1. YBO3 (Pm-3m): r2SCAN theoretical least direct gap 4.05 eV
2. MnHf3Mo8O32 (R-3m): r2SCAN+U volume 24.9 Å³ per atom
3. MoH2F8 (P1): r2SCAN+rVV10 bulk modulus 12 GPa
4. LiCoN (Pnma), double counting: following, bands: pbesol, kelvin: 600: PBEsol+DMFT at 600 K magnetic ions' share of the states at the poorer edge of the gap by DMFT, taken as 0 if there is no gap or a wide band sets it 0.00 %
5. MnFe2IrO6 (Ibca): HSE06 formation energy -1.49 eV per atom
6. chalcopyrite BeSiAs2: HSE06 theoretical band gap 1.64 eV
7. Y2ReFe3 (P63/mmc): r2SCAN theoretical band gap 0.00 eV
8. HfTa2Sn3 (C2/m): r2SCAN density 11.80 g/cm³, energy above competing phases -14 meV/atom, states at Fermi level 0.22 per eV per atom
9. r-BS (R-3m): r2SCAN+rVV10 shear modulus 49 GPa, Young's modulus 115 GPa
10. HoCoFeCl7 (C2/m): r2SCAN+U+rVV10 (remark: 4f moments left out; the magnetic order is undecided) magnetic moment 0.00 μB per atom
11. NbFe4Si2 (P42/mnm), double counting: fixed, bands: r2scan, kelvin: 600: r2SCAN+DMFT at 600 K with a fixed double counting, paramagnetic paramagnet's gap by DMFT 0.0 eV, paramagnet's largest lasting local moment along one axis by DMFT 0.80 μB, largest instantaneous local moment along one axis by DMFT 1.88 μB
12. GeTeSe (P21/c): r2SCAN+rVV10 volume 30.9 Å³ per atom
13. MoS2 (P42/nmc): rev-vdW-DF2 volume 23.3 Å³ per atom; vs experiment: MoS2 (R3m): volume = 17.61 Å³/atom (diffraction)
14. NiSeO3 (Pnma): r2SCAN+U formation energy -1.07 eV per atom; vs experiment: NiSeO3 (phase not stated): formation enthalpy = -135.6 kcal/mol (298 K)
15. K3SbSe4 (R3c): r2SCAN+rVV10 theoretical band gap 1.76 eV
16. FeBe3H4(321) surface (P-43m), non-spin-polarized: PBEsol (remark: perhaps lowered by a distortion) surface energy 0.90 J/m²
17. CsLi3TiS4 (P-1): HSEsol theoretical least direct gap 3.54 eV, theoretical band gap with spin-orbit coupling 3.42 eV, density 2.73 g/cm³, energy above competing phases 30 meV/atom
18. Ba2VO4 (I4/mmm): r2SCAN strongest hopping in the frontier d bands 0.233 eV, spread of the frontier d orbitals' levels 0.32 eV, width W of the frontier d bands 2.09 eV, dimensions in which the strong hoppings join the ions 2
19. Cu4BeO5 (I-4m2): a test of r2SCAN+U's magnetic order (no splitting calculated) (remark: not an altermagnet) mean altermagnetic splitting in HSE06 0.000 eV
20. Sc2I2Br (C2/m): r2SCAN+D4 volume 32.6 Å³ per atom
21. trigonal Bi2Ge2Te5: r2SCAN+D4 magnetic moment 0.00 μB per atom
22. LaSc2Ge3 (Cmcm): r2SCAN (remark: the magnetic order is undecided) largest atomic moment 0.18 μB, magnetisation 0.04 T, size of the spin polarisation at Fermi level 9 %, lead of parallel spins over the best other order 0.0 meV per magnetic atom
23. HfSnTe3 (R-3): r2SCAN theoretical band gap 0.51 eV
24. YZn4Ge2 (P63/mmc): r2SCAN density 6.00 g/cm³, energy above competing phases 89 meV/atom, cohesive energy 2.81 eV/atom, states at Fermi level 0.20 per eV per atom
25. LuAl3O6 (Pca21): r2SCAN density 5.68 g/cm³, energy above competing phases 55 meV/atom, cohesive energy 6.63 eV/atom
26. YCo4Ga8 (I4/mmm): r2SCAN (remark: the magnetic order is undecided) magnetic moment 0.00 μB per atom
27. Fe3GaO4F4 (P1): r2SCAN+U magnetic moment 0.00 μB per atom
28. MnCoB(110) surface (Fmmm): r2SCAN surface energy 2.51 J/m²
29. HfTa2W4 (P63/mmc): r2SCAN formation energy 0.24 eV per atom
30. Ti2Se3 (R-3): r2SCAN formation energy -1.27 eV per atom
31. Rb4Ba6Ni5Ir5O30 (R-3m): r2SCAN density 6.98 g/cm³, energy above competing phases 21 meV/atom
32. Sc3InSe6 (P-6m2): r2SCAN+rVV10 formation energy -1.43 eV per atom